DFT results

According to TPSS, a neutral tantalum vacancy in Ta2NbB6 (P-31m) (27-atom supercell) has a density of states within about 0.4 eV of the Fermi level of 0.234 states/eV per atom.

At the PBEsol level, Rb4NiO4(010) (C2/m) (t_film = 12.7 Å) shows a density of states within about 0.2 eV of the Fermi level of 0.934 states/eV per atom, a spin polarisation near the Fermi level of -99.84 % and a largest spin moment on one atom of 0.813 μB.

At the r2SCAN level, Sr4SnO6 (R-3c) shows a lattice constant a of 9.912 Å, a lattice constant c of 12.07 Å, a density of 5.483 g/cm³, a mean distance to the nearest neighbour of 2.276 Å and a mean distance from Sn to its 6 nearest neighbours of 2.107 Å.

At the r2SCAN level, germanium substituting for oxygen (site 3 of 3) in BaNb2O6 (Pbam) (with 8.33% germanium) shows a mean distance from the doped site to its nearest neighbour of 1.942 Å and a change in volume per atom of 6.416 %.

At the r2SCAN level, Cs2AgAuBr5Cl (Fmm2) shows a mean distance from Br to its nearest neighbour of 2.499 Å.

At the HSE06 level, MnCr2TeO8 (Cmmm) (remark: not the ground state) shows a magnetic moment of 0.75 μB per atom.

According to PBEsol, InAl5N4P2 (Cm) has a density of states within about 0.4 eV of the Fermi level of 0.049 states/eV per atom.

At the r2SCAN+rVV10 level, iron substituting for silicon in Ag2SiS3 (Cmc21) (substituted fraction x = 1/6) (remark: doubtful: the moment doesn't fit the electron count, so bands are partly filled on this k-mesh) shows a net spin moment of the cell of 4.444 μB and a largest spin moment on one atom of 3.490 μB.

At the HSE06 level, phosphorus substituting for tellurium in hexagonal ZnTe (P63mc) (substituted fraction x = 1/18) (remark: doubtful: it includes the strain energy of another functional's geometry) shows a substitution energy of 1.75 eV.

According to PET-MAD-S 1.6 (machine-learned potential), In2Ga3Sb5 (I-4m2) has a shear modulus (Hill average) of 25.57 GPa, a Young's modulus (Hill average) of 64.55 GPa, an elastic constant C11 of 84.44 GPa, an elastic constant C12 of 17.08 GPa, an elastic constant C13 of 33.75 GPa and an elastic constant C33 of 69.08 GPa.

At the PBEsol level, rhodium substituting for nickel (next to 7 Al, 1 Cu and 6 Ni) in Ni6CuAl5 (C2/m) (substituted fraction x = 1/12) shows a substitution energy of -0.55 eV.

According to vdW-DF-cx, indium substituting for gold in Sr3Pt7Au2 (C2/m) (substituted fraction x = 1/6) has a density of states within about 0.4 eV of the Fermi level of 0.516 states/eV per atom.

At the HSE06 level, a neutral boron vacancy (site 5 of 6) in B6As5Sb (Pm) (48-atom supercell, elemental reference states) (remark: doubtful: it includes the strain energy of another functional's geometry) shows a formation energy of 2.63 eV.

According to HSE06+D3(BJ), Br substituting for S in Sb2SSe2 (R3m) (1 in 7) has a computed widest gap near the Fermi level of 0.558 eV and a computed gap between filled and empty levels of 0.000 eV. Experimentally, Sb2SSe2 (alloy, Pnma) has a band gap of 1.25 eV (nanostructure, optical absorption).

According to optB88-vdW, ZrTiPd14 (P4/mmm) has a density of states within about 0.4 eV of the Fermi level of 0.973 states/eV per atom.

At the HSE06 level, TlGeI3(010) (Pnma) (t_film = 8.6 Å) shows a mean distance to the nearest neighbour of 2.888 Å, a distance between the film's outermost nuclei of 7.228 Å and a shortest distance between two atoms of 2.705 Å.